{"compound": "LuHf2Zr", "space_group": "Pmm2", "method": "PBEsol", "volume [Å³/atom]": 22.9}
{"compound": "Bi5Pb", "space_group": "P-62m", "system": "under an applied pressure of 1.5 GPa", "method": "PBE+D3", "volume [Å³/atom]": 30.5}
{"compound": "SnHfSSe3", "space_group": "P3m1", "system": "(0001)-plane biaxial strain: +3%", "method": "PET-OMAD-S+D3(BJ) (machine-learned potential)", "volume [Å³/atom]": 23.6}
{"compound": "In3Te2S", "space_group": "I4/mmm", "system": "under an applied pressure of 1.5 GPa", "method": "r2SCAN", "volume [Å³/atom]": 27.1}
{"compound": "cubic tungstia", "system": "(001)-plane biaxial strain: +1.5%", "method": "BLYP", "volume [Å³/atom]": 14.9, "measured": "unstrained WO3 (P21/c): volume = 13.22 Å³/atom (diffraction)"}
{"compound": "boron antimonide (BSb)", "space_group": "F-43m", "method": "SCAN", "volume [Å³/atom]": 18.2}
{"compound": "Ge2SbGaTe5", "space_group": "P3m1", "system": "(0001)-plane biaxial strain: +2%", "method": "PBE+rVV10L", "volume [Å³/atom]": 28.8}
{"compound": "zinc germanium diarsenide (ZnGeAs2)", "space_group": "R3m", "method": "PBE", "volume [Å³/atom]": 23.7, "measured": "ZnGeAs2 (I-42d): volume = 22.40 Å³/atom (diffraction)"}
{"compound": "cubic Laves phase PbAu2", "method": "LDA", "volume [Å³/atom]": 20.6, "measured": "volume = 20.75 Å³/atom (diffraction)"}
{"compound": "Y4Sb2Se3", "space_group": "P-43m", "method": "PBE", "volume [Å³/atom]": 36.4}
{"compound": "HgCu4Zr4Ge", "space_group": "Cmmm", "system": "(010)-plane biaxial strain: -1%", "method": "PBEsol", "volume [Å³/atom]": 16.5}
{"compound": "ordered Sn0.0625Si0.4375Ge0.5", "space_group": "P-4m2", "system": "under an applied pressure of 2 GPa", "method": "PBE", "volume [Å³/atom]": 22.3}
{"compound": "niobium oxide trichloride (NbOCl3)", "space_group": "P4_2/mnm", "system": "under an applied pressure of 1.5 GPa", "method": "r²SCAN+D3(BJ)", "volume [Å³/atom]": 21.1, "measured": "NbOCl3 (P42/mnm) at ambient pressure: volume = 23.40 Å³/atom (diffraction)"}
{"compound": "GaScN2", "space_group": "P-6m2", "method": "PBE", "volume [Å³/atom]": 12.7}
{"compound": "Si3CGe2", "space_group": "P3m1", "system": "under an applied pressure of 8 GPa", "method": "SevenNet-0 (machine-learned potential)", "remark": "doubtful: it relaxed to a cell whose proportions differ from the given one's by over 8%", "volume [Å³/atom]": 15.9}
{"compound": "alpha-trigermanium tetranitride", "system": "(0001)-plane biaxial strain: -2.4%", "method": "PBE", "volume [Å³/atom]": 12.4}
{"compound": "SnSi2Ge3", "space_group": "Cm", "system": "Cm ordered phase", "method": "GFN1-xTB (tight binding)", "volume [Å³/atom]": 24.5}
{"compound": "Mg3NCl3", "space_group": "Pm-3m", "method": "PW91+U", "volume [Å³/atom]": 17.0}
{"compound": "MoNbSe3Te", "space_group": "P3m1", "method": "PBE+D3(BJ)", "volume [Å³/atom]": 21.4}
{"compound": "Zr2BiNaO6", "space_group": "R3", "method": "PBEsol", "volume [Å³/atom]": 13.5}
{"compound": "ordered Cd0.5Zn0.5Se", "space_group": "P3m1", "method": "PBEsol", "volume [Å³/atom]": 25.2}
{"compound": "In4Sb3N", "space_group": "P-43m", "method": "LAK", "volume [Å³/atom]": 31.0}
{"compound": "WO2", "space_group": "P21/c", "method": "PBEsol", "volume [Å³/atom]": 9.9, "measured": "volume = 11.09 Å³/atom (diffraction)"}
{"compound": "CoSe", "space_group": "P63/mmc", "method": "revPBE", "volume [Å³/atom]": 15.0, "measured": "volume = 15.12 Å³/atom (diffraction)"}
{"compound": "Ga2Al3P2As3", "space_group": "Cm", "method": "MACE-MPA-0+D3(BJ) (machine-learned potential)", "volume [Å³/atom]": 21.7}
{"compound": "MgSrSe2", "space_group": "R-3m", "system": "(0001)-plane biaxial strain: -1.5%", "method": "PET-OMat-S+D3(BJ) (machine-learned potential)", "volume [Å³/atom]": 24.2}
{"compound": "W2NbTaS8", "space_group": "Pmm2", "system": "(010)-plane biaxial strain: +1.5%", "method": "GFN1-xTB (tight binding)", "volume [Å³/atom]": 17.0}
{"compound": "ordered W0.5Mo0.5Si2", "space_group": "I4_1/amd", "method": "PBEsol", "volume [Å³/atom]": 13.3}
{"compound": "AlTaTiC", "space_group": "P6_3mc", "method": "PBE", "volume [Å³/atom]": 14.2}
{"compound": "Ag6AsPO8", "space_group": "P23", "method": "r2SCAN", "volume [Å³/atom]": 14.1}
{"compound": "ordered Zr0.25Ti0.75Si", "space_group": "Pm", "system": "(001)-plane biaxial strain: +1%", "method": "LDA", "volume [Å³/atom]": 15.1}
{"compound": "BaCa2PAs", "space_group": "P4mm", "method": "PBE", "volume [Å³/atom]": 36.7}